Computed values

La2AuCu, (110) film, about 8 Å thick (on the ordered crystal's own axes) by mBEEF → workfunction 3.0 eV
PdTa₂S₄Te₂ [C2/m, no. 12] by MACE-MPA-0 (machine-learned potential) (remark: doubtful: it includes the strain energy of another functional's geometry) → formation energy from the elements -0.7 eV atom⁻¹
BaIn2Ga2 [I4/mmm], (100) surface, 9.5 Å film by PBEsol → electronic DOS in a window of about ±0.2 eV centered on the Fermi energy 0.548 states/eV per atom
Ba3SiCl2 [Immm], S substituting for Cl, 1 in 10 by PBEsol+D3 → theoretical energy gap between occupied and unoccupied states 0.000 eV
Zr₈In₂C₃N₃ [P3̄m1, no. 164], neutral antisite zirconium on the indium sublattice (Zr_In), 48-atom supercell, elemental reference states by r2SCAN → formation energy 1.6 eV
ordered Zr₀.₅Ti₀.₅Pd₇ [P4/mmm, no. 123] by optB88-vdW → electronic DOS in a window of about ±0.4 eV centered on the Fermi energy 0.973 states/eV per atom
BeTlCl3 [C2/m], (110) surface, 20.4 Å film by r2SCAN+rVV10 → specific surface energy 0.2 J m⁻²
Ir₂Rh, thin (001)-oriented layer, thickness ≈ 11 Å by PBEsol → workfunction 5.4 eV
AgGaS2 [Pna21] by OFR2 → theoretical max. energy gap near E_F 1.282 eV, theoretical energy gap between occupied and unoccupied states 1.282 eV [expt.: AgGaS2 (Pna21): band gap = 2.7 eV (nanostructure, 295 K, optical absorption)]
BaNi₂Al₉ [P6/mmm, no. 191], copper substitutional on nickel (Cu_Ni), site fraction 1/4 by TM → electronic DOS in a window of about ±0.4 eV centered on the Fermi energy 0.374 states/eV per atom
Sr₂NiTaO₆ [I4/m, no. 87], lanthanum substitutional on strontium (La_Sr), site fraction 1/8 by r2SCAN → lattice parameter along the a axis 5.464 Å, unit-cell edge length c 8.112 Å, average distance from the dopant site to its 12 nearest neighbors 2.736 Å, change in average atomic volume 1.013 %
Mn₆Al₁₁Tl [Amm2, no. 38], middle pair by r2SCAN (remark: not the ground state) → lattice parameter along the a axis 7.580 Å, lattice constant b 11.32 Å, unit-cell edge length c 12.26 Å, shortest Tl···Tl pair distance d_min 3.744 Å
TiAgZnIn [P4mm, no. 99] by r2SCAN → electronic DOS in a window of about ±0.2 eV centered on the Fermi energy 0.510 states/eV per atom, average v_F 4.272 10⁵ m/s
ordered K₁.₅Rb₀.₅Al₂As₂O [P1, no. 1] by SevenNet-0+D3(BJ) (machine-learned potential) → incompressibility 29 GPa
Sr2FeO3 [Immm] by TM → electronic DOS in a window of about ±0.4 eV centered on the Fermi energy 0.321 states/eV per atom, electron spin polarization in an energy window around E_F -57.57 %, maximum site-projected spin moment 2.654 μ_B [expt.: Sr2FeO3 (phase not stated): ordered moment = 3.1 μB (for Fe)]
PbS2 [Pa-3], (110) surface, 9.7 Å film by HSE06 → theoretical band-gap energy 2.0 eV
Na₂H₆PtO₆ [P3̄, no. 147], free-standing 2D crystal, 1 monolayer by vdW-DF-cx → energy of cleavage 0.8 J m⁻²
PdZn3 [I4/mmm], (100) surface, 9.2 Å film by HSE06 → workfunction 4.3 eV
CaLaIrZn [C2, no. 5] by LDA → electronic DOS in a window of about ±0.4 eV centered on the Fermi energy 0.666 states/eV per atom
NbW3Pt2Al6 [R3m] by revTPSS → theoretical band-gap energy 0.0 eV
La₃Rh₂In₃ [C2/m, no. 12] by r2SCAN → electronic DOS in a window of about ±0.2 eV centered on the Fermi energy 0.493 states/eV per atom
MgAg2SnSe4 [I-4] by r2SCAN → theoretical max. energy gap near E_F 0.759 eV, theoretical energy gap between occupied and unoccupied states 0.759 eV
Ba₃SnN [P6₃/mmc, no. 194], (112̄0) surface plane, 15.1 Å thick by PBEsol → electronic DOS in a window of about ±0.2 eV centered on the Fermi energy 0.861 states/eV per atom
tetragonal SrTiO₃, tellurium substitutional on titanium (Te_Ti), site fraction 1/8 by PBEsol → substitution energy 8.0 eV
RhGe₄ [P3₁21, no. 152], (101̄0) surface plane, 3.6 Å thick by r2SCAN → theoretical band-gap energy 0.0 eV [expt.: bulk RhGe4 (hexagonal, P3121): band gap = 0 eV (a metal, no gap)]
MgRu₂Al₃ [P4/mmm, no. 123], lead substitutional on magnesium (Pb_Mg), site fraction 1/9 by HISS → electronic DOS in a window of about ±0.4 eV centered on the Fermi energy 0.162 states/eV per atom
PdCuF₆ [R3̄, no. 148], nickel substitutional on copper (Ni_Cu), site fraction 1/4 by r2SCAN → lattice parameter along the a axis 4.932 Å, unit-cell edge length c 13.54 Å, average distance from the dopant site to its 6 nearest neighbors 1.964 Å, change in average atomic volume -0.863 %
InSbTe₃ [P2/m, no. 10] by LDA (VWN) → theoretical band-gap energy 0.0 eV
CaPtO3 [P6322] by PBEsol → ε_s 10
Nb10Ge7 [P-31m], neutral Nb vacancy (site 1 of 3), 34-atom cell, Nb-rich by r2SCAN → formation energy 1.8 eV
VPd2NiGe2 [P-4m2], (001) surface, 19.9 Å film by PBEsol → electronic DOS in a window of about ±0.2 eV centered on the Fermi energy 0.856 states/eV per atom, electron spin polarization in an energy window around E_F -4.60 %, maximum site-projected spin moment 1.370 μ_B
Mg₂Cu₅Ga₄ [Fmmm, no. 69], neutral antisite copper on the magnesium sublattice (Cu_Mg), 33-atom host supercell by PBEsol → electronic DOS in a window of about ±0.4 eV centered on the Fermi energy 0.293 states/eV per atom